Calculated properties

Within PBE, Sc2InGaO6 (R3, No. 146) (R3 order with 100% unlike pairs) is found to have a lattice parameter a of 5.346 Å, a c-axis lattice parameter of 14.35 Å, a density ρ of 5.196 g/cm^3 and an average nearest-neighbour interatomic distance of 2.043 Å.

ScCu2InO4 (P2/m, No. 10) (-0.5% biaxial strain in the (001) plane) was studied in revPBE, where its mean atomic volume equals 14.0 A^3/atom.

CdSnO2 (P4mm) (at 3 GPa) was studied in PBEsol+D3, where its mean atomic volume equals 15.0 A^3/atom.

Within PET-MAD-S 1.6 (machine-learned potential), Ta6NbC7 (R-3m) (+2% biaxial strain in the (0001) plane, other dimensions held) is found to have a strain energy per atom of 15.11 meV per atom and a mean in-plane stress (negative in compression) of 10.62 GPa.

CaCO3 (Pnma) (+0.8% biaxial strain in the (001) plane) was studied in PBEsol (remark: doubtful: the differences between the cells may be largely numerical noise or rounding), where its electron band mass equals 1.38 m₀.

AuBiO2 (P4mm, No. 99) was studied in PBE+D3(BJ), where its ΔEf equals -0.34 eV per atom.

Within r²SCAN, CdHgTe2 (R3m) is found to have a mean atomic volume of 35.4 A^3/atom.

SnAu (P63/mmc, No. 194) was studied in PBE, where its mean atomic volume equals 29.0 A^3/atom.

A nanosheet of NiPtO4 (+4% biaxial strain in its plane) was studied in r²SCAN, where its ionization potential equals 7.65 eV.

Within r²SCAN, TiCo2Bi (Fm-3m, No. 225) (remark: doubtful: the cell is unstable against strain in DFT) is found to have a GH of 55.92 GPa, an isotropic Young's modulus in the Voigt–Reuss–Hill (VRH) scheme of 147.8 GPa, a stiffness matrix element C11 of 191.8 GPa, a stiffness matrix element C12 of 111.5 GPa, a stiffness matrix element C44 of 69.79 GPa and a Poisson's ratio (Hill) of 0.322.

WVSiN (Pmm2, No. 25) was studied in r2SCAN+rVV10 (remark: doubtful), where its density of states N(E) averaged over approximately EF ± 0.2 eV equals 0.527 states/eV per atom and its Fermi-surface average of vF equals 2.909 10⁵ m/s.

Within PW91, L10 TiAl is found to have a mean atomic volume of 16.2 A^3/atom.

Mn3OF5 (P-1, No. 2) (+4.5% biaxial strain in the (001) plane) was studied in PBEsol (remark: not the ground state), where its longest O–X distance (X = first-shell neighbor) equals 1.976 Å and its εzz (z normal to the (001) plane) equals -3.878 %.

Within PBE, ScAlO3 (R3c, No. 161) (remark: without LO-TO splitting) is found to have a highest-frequency Γ mode without LO–TO splitting of 680 1/cm.

Within rev-vdW-DF2, PbBr2 (Cmce, No. 64) (+0.5% biaxial strain in the (001) plane) is found to have a mean atomic volume of 36.6 A^3/atom. Experiment gives unstrained PbBr2 (Pnma) a volume of 30.34 Å³/atom (diffraction).

MnInGaO4 (R3m, No. 160) (on the lattice of CuInGaO4) was studied in r²SCAN, where its highest spin magnetic moment among all atomic sites equals 3.933 Bohr magnetons.